Simulation summary

ErNd₄Ni₂Ga intermetallic (space group I4/mcm, No. 140) by DFT-PBE => ΔH_f -0.33 eV atom⁻¹
magnesium zinc oxide (Mg₂ZnO₃) (space group P-3m1, No. 164), uniaxial strain ε = +2% along [0001] by DFT (LDA) => m_h* (harmonic average over directions) 1.056 m0
Sn₂S₂SeTe (space group P3m1, No. 156), uniaxial strain ε = -1.5% along [0001] by DFT (LDA) => density of states within about 0.4 eV of the Fermi energy 0.283 states/eV per atom
Co₃Pd intermetallic (space group P-6m2, No. 187) by SevenNet-0 (machine-learned potential) => average volume per atom 12.3 A^3/atom
SiGa (space group I-4m2) by DFT-PBE => volumetric mass density 4.715 g/cm³, mean nearest-neighbour (NN) spacing 2.605 Å, cell parameter a 5.029 Å, lattice parameter c 2.724 Å, average distance from the Ga site to its 6 nearest neighbors 2.645 Å
ordered GaSb₀.₅As₀.₅ (space group C2/m, No. 12) by revPBE => average volume per atom 28.5 A^3/atom
manganese platinum germanide (MnPtGe) (space group P6₃/mmc, No. 194), NM calculation by DFT-r2SCAN (remark: doubtful: it includes the strain energy of another functional's geometry) => energy relative to the FM-initialized state 1852 meV per Mn atom
potassium lanthanum hafnium oxide (KLaHf₂O₆) (space group Fm-3m, No. 225) by DFT-PBE (remark: doubtful) => effective mass of electrons 3.67 m0
gold chromium gallium oxide (AuCr₂GaO₄) (space group C2/m, No. 12), biaxial ε_∥ = +1%, (001) plane by DFT-PBEsol (remark: not the ground state) => density of states within about 0.2 eV of the Fermi energy 0.312 states/eV per atom, DOS spin polarization near E_F 13.07 %, highest spin moment of any atom 2.247 μB, strain-induced change in total energy 2.103 meV atom⁻¹, average in-plane stress (σ_xx + σ_yy)/2 (tensile > 0) 2.537 GPa
vacancy-ordered double perovskite Cs2SnCl6 (space group Fm-3m), +0.75% biaxial strain in the (001) plane by GLLB-SC => theoretical minimum direct energy gap 5.068 eV [lab value: unstrained Cs2SnCl6 (Fm-3m): optical gap 4.89 eV (powder, diffuse reflectance)]
GaVO₂F₂ (space group C2/c, No. 15) by DFT-r2SCAN => net spin moment 0.33 μ_B/atom
magnesium indium aluminum oxide (MgInAlO₄) (space group R3m, No. 160), P = 4.5 GPa by DFT-PBEsol => cell parameter a 3.258 Å, lattice parameter c 24.95 Å, volumetric mass density 4.998 g/cm³, mean nearest-neighbour (NN) spacing 1.927 Å, minimum distance from Mg to its nearest neighbors 1.943 Å, d_max from Mg to its first coordination shell 1.964 Å
fcc platinum by vdW-DF2 => bulk modulus B_0 156 GPa [lab value: bulk modulus 282.7 GPa (fcc, 300 K)]
ordered Sn₀.₅Si₀.₅O₂ (space group P2, No. 3), biaxial ε_∥ = +0.8%, (010) plane by DFT-PBEsol => d_max from Si to its first coordination shell 1.651 Å, ε_⊥ (normal to the (010) plane) -0.819 %
potassium tantalum niobium oxide (K₂TaNbO₆) (space group P4mm, No. 99), biaxial ε_∥ = +0.8%, (001) plane by DFT-PBE => ε_⊥ (normal to the (001) plane) -0.891 %
LaRu2Ge2 (space group I4/mmm) by DFT-PBEsol => volumetric mass density 8.813 g/cm³, mean nearest-neighbour (NN) spacing 2.604 Å, cell parameter a 4.271 Å, lattice parameter c 10.05 Å, average distance from the Ru site to its 4 nearest neighbors 2.430 Å [lab value: a = 4.314, c = 10.129 Å (polycrystal, X-ray diffraction)]